Computed values

Formula	Symmetry	System	Theory	Cell volume per atom [Å3/atom]	lab value
Pb5STe4	R-3m, No. 166	-	GFN1-xTB (tight binding)	28.6	-
Ti2WAl2	C2/m, No. 12	ε_biax = -1.2% in the (001) plane	DFT (PBEsol)	15.4	-
BaHfPb2O6	F-43m, No. 216	-	DFT (PBEsol)	14.7	-
V3PtB4	Pmmm, No. 47	ε_biax = +3% in the (001) plane	PET-OMAD-S (machine-learned potential)	9.6	-
CuAlO2	I-42d	-	DFT (PBEsol)	10.8	CuAlO2 (R-3m): volume 10.04 Å³/atom (diffraction)
Sr2IrGa2	C2/m	-	hybrid DFT (HSE06)	26.0	-
GaAl5SbAs5	Pmm2, No. 25	-	DFT (PBEsol)	23.9	-
Pt2NiAgCo8	P2/m, No. 10	uniaxial strain ε = -2% along [010]	DFT (r2SCAN)	12.3	-
Hf3Zr3CoBi2	P-62m	-	DFT (PBEsol)	21.0	-
Ba6SSe3Te2	C2/m, No. 12	ε_biax = -1.6% in the (100) plane	hybrid DFT (HSE06)	37.2	-
Hg4S3Se	P-4m2, No. 115	-	MACE-MPA-0 (machine-learned potential)	28.1	-
ZrV3O8	Cm, No. 8	-	MACE-MPA-0 (machine-learned potential)	13.0	-
Hf2Sn3S2Se8	P3m1, No. 156	ε_biax = +1.5% in the (0001) plane	r2SCAN+D3(BJ)	25.7	-
Zr6Ge2N	P-31m, No. 162	ε_biax = -2% in the (11-20) plane	PET-MAD-S 1.6 (machine-learned potential)	20.1	-
Ag2Co2TeO6	C2/m, No. 12	-	MACE-MPA-0 (machine-learned potential)	14.9	-
Fe2S3	R-3	-	MACE-MPA-0 (machine-learned potential)	14.2	-
Cd2SnGeAs4	I-42m, No. 121	-	DFT (PBEsol)	26.4	-
Co3NiIn12	Amm2, No. 38	under 1.5 GPa pressure	DFT (r2SCAN)	20.3	-
NbMo5W3	Imm2, No. 44	-	SOGGA	15.6	-
Cs2PbHgCl6	Fm-3m	-1.2% uniaxial strain along [111]	hybrid DFT (HSE06)	33.4	-
W5Al	C2/m, No. 12	-	BEEF-vdW	16.0	-
GdFeGe2	Cmcm	-	DFT (PBEsol)	17.6	-
CaLaMg4Cu4	P-1	-	hybrid DFT (HSE06)	22.1	-
WMo7	Fm-3m, No. 225	-	rVV10	16.4	-
Ga4AlAs3Sb2	Imm2	+1.5% biaxial strain in the (100) plane	hybrid DFT (HSE06)	25.7	-
Sr2MgCl6	C2/m	-	rev-vdW-DF2	24.8	-
NaGaCl3Br	P1, No. 1	-	DFT (PBEsol)	29.7	-
Ni5In2	Cccm, No. 66	ε_biax = +1.5% in the (001) plane	hybrid DFT (HSE06)	13.5	-
TaAu5	P4/mmm, No. 123	uniaxial strain ε = -0.75% along [100]	DFT (PBEsol)	17.2	-
MnFe4Co15	P4/mmm, No. 123	-	MEAM (force field)	11.3	-
C6H6O7	P2_12_12_1, No. 19	-	PET-MAD-S 1.6+D3(BJ) (machine-learned potential)	9.2	volume 9.64 Å³/atom (292 K, diffraction)
Mg6CuGa2	P-62m	-	DFT (LDA)	18.7	-